Computed values

| compound | symmetry | case | functional | result | experiment |
|---|---|---|---|---|---|
| B20 RuGe | P2₁3, No. 198 | antimony on the germanium site, 1-in-16 replacement | DFT-LDA | lattice constant a 4.819 Å; mean distance from the doped site to its 13 nearest neighbours 2.822 Å; change in volume per atom 1.485 % | - |
| tin germanide (Sn₇Ge) | P4̄3m, No. 215 | - | DFT (PBE) | lattice constant a 6.548 Å | - |
| PdPtTe₂S₂ | - | nanosheet | DFT (PBEsol) | lattice constant a 5.589 Å; lattice constant b 5.737 Å; mean distance to the nearest neighbour 2.353 Å; height between the outermost atoms 2.173 Å; mean distance from Te to its 3 nearest neighbours 2.627 Å | - |
| hafnium titanium nitride (HfTi₂N₃) | P3̄m1, No. 164 | - | DFT (PBEsol) | lattice constant a 3.060 Å; lattice constant c 7.425 Å; density 8.723 g/cm³; mean distance to the nearest neighbour 2.143 Å; shortest distance between two atoms 2.119 Å | - |
| nickel monoboride | Cmcm, No. 63 | - | DFT (PBE) | lattice constant a 2.948 Å; lattice constant b 7.361 Å; lattice constant c 2.983 Å | a = 2.925, b = 7.396, c = 2.966 Å (diffraction, on the paper's own axes) |
| pyrochlore Pb2Ta2O7 | Fd-3m | F substituting for O (4-fold site), 1 in 28 | DFT (PBE) | lattice constant a 10.82 Å; mean distance from the doped site to its 4 nearest neighbours 2.436 Å; change in volume per atom 0.298 % | - |
| hafnium tantalum carbide (HfTa₂C₃) | I4/mmm, No. 139 | - | r2SCAN meta-GGA | lattice constant a 3.196 Å; lattice constant c 13.53 Å | - |
| manganese telluride | P6₃/mmc, No. 194 | antimony on the tellurium site, 1-in-16 replacement | DFT-LDA | lattice constant a 4.006 Å; lattice constant c 5.140 Å; mean distance from the doped site to its 6 nearest neighbours 2.647 Å; change in volume per atom -2.583 % | - |
| 4H-silicon carbide | - | - | DFT (PBE) | lattice constant a 3.099 Å; lattice constant c 10.14 Å | a = 3.07, c = 10.1 Å (4H, 300 K) |
| α-CdSO4 | Pmn21 | - | DFT (PBEsol) | lattice constant a 6.519 Å; lattice constant b 4.736 Å; lattice constant c 4.768 Å | a = 6.558, b = 4.698, c = 4.719 Å (diffraction, on the paper's own axes) |
| hafnium titanium silicide (HfTiSi₂) | Pmn2₁, No. 31 | zirconium on the titanium site, 25% Zr doping | DFT (PBEsol) | lattice constant a 3.709 Å; lattice constant b 6.714 Å; lattice constant c 5.137 Å; mean distance from the doped site to its 7 nearest neighbours 2.685 Å; change in volume per atom 2.448 % | - |
| W₄S₇Se | Cm, No. 8 | chlorine on the sulfur site (site 4 of 7), 1-in-14 replacement | PBE+D3(BJ) | lattice constant a 25.12 Å; lattice constant b 3.166 Å; lattice constant c 5.479 Å; mean distance from the doped site to its 3 nearest neighbours 2.524 Å; change in volume per atom -0.040 % | - |
| stishovite (silica) | P4₂/mnm, No. 136 | fluorine on the oxygen site, 1-in-16 replacement | DFT (PBEsol) | lattice constant a 4.258 Å; lattice constant c 2.722 Å; mean distance from the doped site to its 3 nearest neighbours 1.969 Å; change in volume per atom 4.518 % | - |
| Sn₄GeSi₃ | Pm, No. 6 | antimony on the tin site (next to 1 Ge and 3 Si), 25% Sb doping | DFT (PBE) | lattice constant a 7.745 Å; lattice constant b 4.299 Å; lattice constant c 7.423 Å; mean distance from the doped site to its 4 nearest neighbours 2.768 Å; change in volume per atom 1.824 % | - |
| MnS | R-3m | - | DFT (PBEsol) | lattice constant a 3.573 Å; lattice constant c 8.653 Å | - |
| CoIrCl6 | - | Mo substituting for Ir in a sheet, 1 in 4 | DFT (PBE) | lattice constant a 5.986 Å; height between the outermost atoms 2.663 Å; mean distance from the doped site to its 6 nearest neighbours 2.422 Å; change in area per atom 0.785 % | - |
| CsCl-type cesium iodide | Pm3̄m, No. 221 | - | DFT (PBE) | lattice constant a 4.670 Å; density 4.235 g/cm³; mean distance to the nearest neighbour 4.045 Å; mean distance from I to its 8 nearest neighbours 4.045 Å | a = 4.57 Å (CsCl type, 298 K), density 4.532 g/cm³ (single crystal) |
| magnesium sulfide | P6₃mc, No. 186 | - | DFT (PBE) | lattice constant a 4.033 Å; lattice constant c 19.65 Å; density 2.029 g/cm³; mean distance to the nearest neighbour 2.464 Å; shortest distance between two atoms 2.461 Å | MgS (Fm-3m): density 2.68 g/cm³ (pycnometry) |
| lanthanum yttrium oxide | P3̄m1, No. 164 | - | DFT (PBEsol) | lattice constant a 3.777 Å; lattice constant c 11.83 Å | - |
| Sn₄S₇Te | R3m, No. 160 | - | DFT (PBEsol) | lattice constant a 7.520 Å; lattice constant c 17.88 Å | - |
| tantalum niobium carbide (TaNbC) | P2/m, No. 10 | tin on the tantalum site (site 1 of 2), 1-in-8 replacement | DFT (PBE) | lattice constant a 5.011 Å; lattice constant b 3.141 Å; lattice constant c 10.85 Å; mean distance from the doped site to its 3 nearest neighbours 2.506 Å; change in volume per atom 1.129 % | - |
| gallium aluminum nitride (Ga₂AlN₃) | P3m1, No. 156 | zinc on the aluminum site (site 2 of 2), 25% Zn doping | DFT (PBEsol) | lattice constant a 3.161 Å; lattice constant c 15.49 Å; mean distance from the doped site to its 4 nearest neighbours 1.982 Å; change in volume per atom 0.941 % | - |
| niobium disilicide | P3₁12, No. 151 | nickel on the silicon site, 1-in-18 replacement | DFT (PBEsol) | lattice constant a 4.761 Å; lattice constant c 6.585 Å; mean distance from the doped site to its 14 nearest neighbours 2.805 Å; change in volume per atom -0.128 % | - |
| Na2Cd3S4 | P-43m | Sr substituting for Na (site 2 of 2), 1 in 8 | DFT (PBEsol) | lattice constant a 6.107 Å; mean distance from the doped site to its 4 nearest neighbours 2.809 Å; change in volume per atom 2.735 % | - |
| lithium hexafluoroaurate | R3̄, No. 148 | cadmium on the gold site, 1-in-4 replacement | r2SCAN meta-GGA | lattice constant a 4.974 Å; lattice constant c 13.66 Å | - |
| h-ScN | P63/mmc | Ga substituting for Sc, 1 in 16 | DFT (PBEsol) | lattice constant a 3.671 Å; lattice constant c 4.457 Å; mean distance from the doped site to its 5 nearest neighbours 2.136 Å; change in volume per atom -0.983 % | - |
| Mg-La-Ga compound MgLaGa | P31m, No. 157 | tin on the magnesium site, 1-in-9 replacement | r2SCAN meta-GGA | lattice constant a 7.611 Å; lattice constant c 4.613 Å; mean distance from the doped site to its 12 nearest neighbours 3.304 Å; change in volume per atom 0.108 % | - |
| tetragonal lanthanum vanadate | - | - | DFT (PBE) | lattice constant a 7.520 Å; lattice constant c 6.563 Å | a = 7.458, c = 6.542 Å (X-ray diffraction) |
| gallium aluminum phosphide (Ga₅AlP₆) | P3m1, No. 156 | - | DFT (PBE) | lattice constant a 3.884 Å; lattice constant c 19.18 Å | - |
| Cu2InGaO4 | P-3m1 | Pt substituting for Cu, 1 in 8 | DFT (PBE) | lattice constant a 3.172 Å; lattice constant c 11.78 Å; mean distance from the doped site to its 2 nearest neighbours 2.008 Å; change in volume per atom 0.283 % | - |
| TiSSe | - | nanosheet | DFT (PBEsol) | lattice constant a 3.409 Å; height between the outermost atoms 2.974 Å | - |
| tin | Cmce, No. 64 | substitutional lead atom (11-fold site), 3.12% Pb doping | DFT (PBE) | lattice constant a 10.62 Å; lattice constant b 6.507 Å; lattice constant c 6.493 Å; mean distance from the doped site to its 11 nearest neighbours 3.407 Å; change in volume per atom 0.189 % | - |